First-principles data

HSE06 run on OsAlO4 (P21/c) (remark: doubtful) finished: theoretical band gap = 0.8 eV
HSE06 run on HfO2 (C2/m) finished: theoretical band gap = 6.6 eV [experiment: HfO2 (phase not stated): band gap 5.8 eV (approximate value)]
HSE06 run on delafossite ScCuO2 (R-3m) finished: theoretical band gap = 3.8 eV [experiment: optical gap 3.88 eV (3-layer polytype, powder, UV-vis absorption spectra)]
HSE06 run on Cd4SnS3Se2 (Imm2) finished: theoretical band gap = 0.0 eV
B3PW91 run on NaBaSb (P4/nmm) finished: theoretical band gap = 1.5 eV
TM run on In4GaN5 (R3m) finished: theoretical band gap = 0.0 eV [experiment: Ga0.2In0.8N (alloy, P63mc): band gap 0.98 eV (film, 10 K, photoluminescence)]
HSE06 run on Rb2AgF5 (P4/mmm) (remark: doubtful) finished: theoretical band gap = 1.6 eV
HSE06 run on MgSc2HfN4 (P2/m) finished: theoretical band gap = 0.7 eV
HISS+SOC run on Mg4SnSb (P4/mmm) finished: theoretical band gap = 0.0 eV
r2SCAN run on Pb4SnS4Se (R-3m) finished: theoretical band gap = 0.4 eV
HSE06 run on Al5AsSb4 (R3m), +0.75% shear strain between [0001] and [11-20] finished: theoretical band gap = 1.1 eV
MGGAC run on CdAlSiN3 (P21), under biaxial strain of -3% in the (100) plane finished: theoretical band gap = 2.9 eV
DD-RSH-CAM run on GeSiC2 (P-6m2), under 1.5 GPa pressure finished: theoretical band gap = 2.1 eV
HSE06 run on TiGeO4 (C2221) finished: theoretical band gap = 5.9 eV
HSE06 run on GaAl2N3 (I-4m2), uniaxial strain ∥ [001]: -4.5% finished: theoretical band gap = 4.4 eV [experiment: GaAl2N3 (alloy, P63mc): band gap 4.87 eV (film, optical transmittance and reflectance)]
HSE06 run on Ta2V3C2N3 (P3m1) finished: theoretical band gap = 0.0 eV
LDA run on SnGeSe2 (Cm) finished: theoretical band gap = 0.5 eV
LDA run on WVS3Se (P3m1), under biaxial strain of +1.5% in the (0001) plane finished: theoretical band gap = 0.0 eV
TPSSh run on CuMn2As2O8 (P-1) (remark: doubtful) finished: theoretical band gap = 1.0 eV
HSEsol+SOC run on Ga4Ge2TeSe (I-4) finished: theoretical band gap = 0.8 eV
DD-RSH-CAM run on BaCaSe2 (P63/mmc), keeping the BaCaS2 lattice finished: theoretical band gap = 2.8 eV
r2SCAN0 run on chalcopyrite CuGaSe2 (I-42d), under 2 GPa pressure finished: theoretical band gap = 2.4 eV [experiment: CuGaSe2 (chalcopyrite, I-42d) at ambient pressure: band gap 1.63 eV (298 K, one of two listed values)]
DD-RSH-CAM run on Be2Zn2STe3 (P-4m2) finished: theoretical band gap = 2.5 eV
HLE16 run on SnSi4 (C2/m) finished: theoretical band gap = 0.8 eV